Task: estimate the PBE result for rhombohedral In₂Sc₃N₅ (R-3m, no. 166).
Answer: lattice constant a 3.264 Å, lattice constant c 39.33 Å, density 5.966 g/cm³, mean distance to the nearest neighbour 2.276 Å, shortest distance from Sc to its first shell of neighbours 2.255 Å and longest distance from Sc to its first shell of neighbours 2.288 Å

Task: estimate the PBEsol result for rhombohedral Zn₃CdS₃Se (R3m, no. 160) (under uniaxial strain of -1.5% in the [0001] direction).
Answer: lattice constant a 7.886 Å, lattice constant c 9.429 Å, density 4.745 g/cm³, mean distance to the nearest neighbour 2.368 Å, shortest distance from S to its first shell of neighbours 2.336 Å and longest distance from S to its first shell of neighbours 2.499 Å

Task: estimate the PBEsol result for tetragonal GaAgY₂ (P4/mmm, no. 123) (external pressure of 6 GPa).
Answer: lattice constant a 3.401 Å, lattice constant c 7.234 Å, density 7.052 g/cm³, mean distance to the nearest neighbour 3.000 Å, shortest distance from Ag to its first shell of neighbours 3.028 Å and longest distance from Ag to its first shell of neighbours 3.028 Å

Q: What does PBEsol give for monoclinic Ni₃CoSi₈ (C2/m, no. 12) (-2% biaxial strain parallel to (100))?
A: The lattice constant a is 12.72 Å, the lattice constant b is 3.717 Å, the lattice constant c is 6.415 Å, the density is 5.109 g/cm³, the mean distance to the nearest neighbour is 2.282 Å and the shortest distance from Ni to its first shell of neighbours is 2.290 Å.

Task: estimate the PBEsol result for orthorhombic Co₅Re₃ (Pmm2, no. 25) (-2.4% biaxial strain parallel to (010)).
Answer: lattice constant a 2.546 Å, lattice constant b 4.204 Å, lattice constant c 8.697 Å, density 15.22 g/cm³, mean distance to the nearest neighbour 2.436 Å and shortest distance from Re to its first shell of neighbours 2.461 Å

Task: estimate the PBEsol result for hexagonal AuCaAs (P6₃/mmc, no. 194).
Answer: lattice constant a 4.385 Å, lattice constant c 7.860 Å, density 7.914 g/cm³ and mean distance to the nearest neighbour 2.756 Å
In the lab, it shows a = 4.378, c = 7.939 Å (hexagonal, powder XRD).

Task: estimate the PBEsol result for CdZnSe2 (P-4m2).
Answer: lattice constant a 4.124 Å, lattice constant c 5.921 Å, density 5.535 g/cm³ and mean distance to the nearest neighbour 2.500 Å

Q: What does PBE+D3(BJ) give for trigonal MoWSe₄ (P-3m1, no. 164)?
A: The lattice constant a is 3.280 Å, the lattice constant c is 25.52 Å, the density is 8.320 g/cm³ and the mean distance to the nearest neighbour is 2.532 Å.

Q: What does PBEsol give for fcc metallic rhodium (external pressure of 3 GPa)?
A: The lattice constant a is 3.771 Å, the density is 12.75 g/cm³, the mean distance to the nearest neighbour is 2.666 Å, the shortest distance from Rh to its first shell of neighbours is 2.666 Å, the longest distance from Rh to its first shell of neighbours is 2.666 Å and the change in volume is -0.981 %.
In the lab, Rh (Fm-3m) at ambient pressure shows a = 3.803 Å (296 K, X-ray diffraction) and a density of 12.44 g/cm³ (at STP).

Task: estimate the PBEsol result for trigonal Bi₂SrO₆ (P-31m, no. 162) (under uniaxial strain of +3% in the [0001] direction).
Answer: lattice constant a 5.551 Å, lattice constant c 5.506 Å, density 6.798 g/cm³, mean distance to the nearest neighbour 2.174 Å, shortest distance from O to its first shell of neighbours 2.123 Å and longest distance from O to its first shell of neighbours 2.123 Å
In the lab, unstrained Bi2SrO6 (P-31m) shows a = 5.541, c = 5.34 Å (diffraction).

Task: estimate the rev-vdW-DF2 result for NbW2MoSe8 (Pmm2) (+1% uniaxial strain along [001]).
Answer: lattice constant a 3.335 Å, lattice constant b 12.89 Å, lattice constant c 5.847 Å, density 7.848 g/cm³, mean distance to the nearest neighbour 2.553 Å and shortest distance from Se to its first shell of neighbours 2.548 Å

Q: What does PBE give for trigonal Al₃Cu₂ (P-3m1, no. 164) (+0.8% biaxial strain parallel to (0001))?
A: The lattice constant a is 4.175 Å, the lattice constant c is 5.028 Å, the density is 4.551 g/cm³, the mean distance to the nearest neighbour is 2.478 Å, the shortest distance from Cu to its first shell of neighbours is 2.463 Å and the longest distance from Cu to its first shell of neighbours is 2.892 Å.
Experimentally, unstrained Al3Cu2 (τ3, P-3m1) has a = 4.106, c = 5.094 Å.

Q: What does r2SCAN give for monoclinic Al₂Ga₃InN₆ (Cm, no. 8) (under uniaxial strain of -1% in the [010] direction)?
A: The lattice constant a is 11.87 Å, the lattice constant b is 3.176 Å, the lattice constant c is 7.663 Å, the density is 5.496 g/cm³, the mean distance to the nearest neighbour is 1.929 Å and the shortest distance from In to its first shell of neighbours is 2.082 Å.

Task: estimate the PBEsol result for La2MoN2O2 (P-6m2) (at 20 GPa).
Answer: lattice constant a 3.366 Å, lattice constant c 9.557 Å, density 7.680 g/cm³, mean distance to the nearest neighbour 2.139 Å, shortest distance from La to its first shell of neighbours 2.291 Å and longest distance from La to its first shell of neighbours 2.493 Å

Task: estimate the PBE+U result for monoclinic Hf₂MnAgF₁₁ (C2/m, no. 12).
Answer: lattice constant a 9.427 Å, lattice constant b 7.032 Å, lattice constant c 7.822 Å and β of the conventional cell 115.8 °

Q: What does PBE+U give for tetragonal ZrFeLi₂F₈ (I-4, no. 82)?
A: The lattice constant a is 5.082 Å and the lattice constant c is 10.31 Å.

Q: What does LDA give for HfTiN2 (P4/mmm)?
A: The lattice constant a is 3.075 Å, the lattice constant c is 4.334 Å, the density is 10.30 g/cm³ and the mean distance to the nearest neighbour is 2.167 Å.

Q: What does r2SCAN give for Ti2NbTa2C5 (R3m)?
A: The lattice constant a is 3.128 Å, the lattice constant c is 38.24 Å, the density is 9.387 g/cm³, the mean distance to the nearest neighbour is 2.203 Å, the shortest distance from C to its first shell of neighbours is 2.184 Å and the longest distance from C to its first shell of neighbours is 2.239 Å.

Q: What does PBEsol give for monoclinic Ta₂ZrC₃ (C2/m, no. 12) (+1.5% biaxial strain parallel to (001))?
A: The lattice constant a is 16.80 Å, the lattice constant b is 3.238 Å, the lattice constant c is 5.481 Å, the density is 11.58 g/cm³, the mean distance to the nearest neighbour is 2.250 Å and the shortest distance from Ta to its first shell of neighbours is 2.228 Å.

Q: What does r2SCAN give for orthorhombic bismuth orthoniobate (Cmmm, no. 65)?
A: The lattice constant a is 7.180 Å, the lattice constant b is 7.290 Å, the lattice constant c is 3.242 Å, the density is 7.161 g/cm³ and the mean distance to the nearest neighbour is 2.040 Å.
Experiment gives BiNbO4 (phase not stated) a density of 7.297 g/cm³ (from XRD lattice parameters).

Q: What does PBE give for rhombohedral NbTaSc₂Se₆ (R3, no. 146) (+3% biaxial strain parallel to (0001))?
A: The lattice constant a is 6.510 Å, the lattice constant c is 19.11 Å, the density is 5.947 g/cm³, the mean distance to the nearest neighbour is 2.670 Å, the shortest distance from Ta to its first shell of neighbours is 2.654 Å and the longest distance from Ta to its first shell of neighbours is 2.665 Å.

Task: estimate the PBE result for rhombohedral Al₂PAs (R3m, no. 160) (under uniaxial strain of +3% in the [0001] direction).
Answer: lattice constant a 3.950 Å, lattice constant c 20.04 Å, density 2.942 g/cm³, mean distance to the nearest neighbour 2.431 Å, shortest distance from Al to its first shell of neighbours 2.419 Å and longest distance from Al to its first shell of neighbours 2.523 Å

Q: What does PBE give for trigonal AlGaN₂ (P3m1, no. 156) (under uniaxial strain of -2.25% in the [0001] direction)?
A: The lattice constant a is 3.188 Å, the lattice constant c is 5.031 Å, the density is 4.678 g/cm³, the mean distance to the nearest neighbour is 1.912 Å, the shortest distance from N to its first shell of neighbours is 1.891 Å and the longest distance from N to its first shell of neighbours is 1.965 Å.

Q: What does PBEsol give for epsilon-InAu₃ (under uniaxial strain of +2.4% in the [100] direction)?
A: The lattice constant a is 4.819 Å, the lattice constant b is 5.809 Å, the lattice constant c is 5.128 Å, the density is 16.32 g/cm³, the mean distance to the nearest neighbour is 2.897 Å and the shortest distance from In to its first shell of neighbours is 2.905 Å.
When InAu3 (Pmmn) is measured, a = 4.746, b = 5.864, c = 5.168 Å (diffraction, on the paper's own axes).

Task: estimate the PBE result for monoclinic Ge₃Si₃N₈ (Cc, no. 9).
Answer: lattice constant a 8.085 Å, lattice constant b 13.94 Å, lattice constant c 5.818 Å, density 4.197 g/cm³, mean distance to the nearest neighbour 1.780 Å and β of the conventional cell 90.11 °

Task: estimate the PBEsol result for β-elemental tin (I4₁/amd, no. 141) (external pressure of 3 GPa).
Answer: lattice constant a 5.724 Å, lattice constant c 3.118 Å, density 7.719 g/cm³, mean distance to the nearest neighbour 2.966 Å, shortest distance from Sn to its first shell of neighbours 2.966 Å and longest distance from Sn to its first shell of neighbours 3.118 Å
When Sn (tetragonal, I41/amd) at ambient pressure is measured, a = 5.832, c = 3.182 Å (powder, 298 K, X-ray diffraction). When Sn (white (β), I41/amd) at ambient pressure is measured, the density is 7.28 g/cm³ (298 K).

Task: estimate the PBEsol result for orthorhombic lutetium orthotantalate (Cmmm, no. 65) (remark: doubtful).
Answer: lattice constant a 6.795 Å, lattice constant b 6.981 Å and mean distance from the Lu site to its 6 nearest neighbours 2.172 Å

Task: estimate the r2SCAN result for marcasite-type ruthenium diarsenide.
Answer: lattice constant a 5.436 Å, lattice constant b 6.202 Å, lattice constant c 3.001 Å, density 8.236 g/cm³ and mean distance to the nearest neighbour 2.456 Å
In the lab, RuAs2 (Pnnm) shows a = 5.428, b = 6.183, c = 2.969 Å (diffraction, on the paper's own axes) and a density of 8.25 g/cm³ (anduoite (marcasite type)).

Task: estimate the r2SCAN result for monoclinic Zn₂LiO₃ (C2/c, no. 15).
Answer: lattice constant a 5.143 Å, lattice constant b 8.837 Å, lattice constant c 9.753 Å, density 5.642 g/cm³, mean distance to the nearest neighbour 2.054 Å and β of the conventional cell 99.50 °

Q: What does PBEsol give for Al2B3N5 (Cm)?
A: The lattice constant a is 5.700 Å, the lattice constant b is 2.662 Å, the lattice constant c is 11.55 Å, the density is 2.964 g/cm³, the mean distance to the nearest neighbour is 1.558 Å and the β of the conventional cell is 91.52 °.

Task: estimate the PBEsol result for tetragonal CdTi₂N₂ (P4mm, no. 99) (external pressure of 10 GPa).
Answer: lattice constant a 3.837 Å, lattice constant c 4.922 Å, density 5.412 g/cm³, mean distance to the nearest neighbour 1.998 Å and mean distance from the Cd site to its first shell of neighbours 2.131 Å

Q: What does LDA give for cubic WZn₄O₇ (F-43m, no. 216) (+1% biaxial strain parallel to (111))?
A: The lattice constant a is 8.428 Å, the density is 6.185 g/cm³, the mean distance to the nearest neighbour is 1.897 Å, the shortest distance from O to its first shell of neighbours is 1.863 Å, the longest distance from O to its first shell of neighbours is 1.933 Å and the strain normal to the (111) plane is -1.049 %.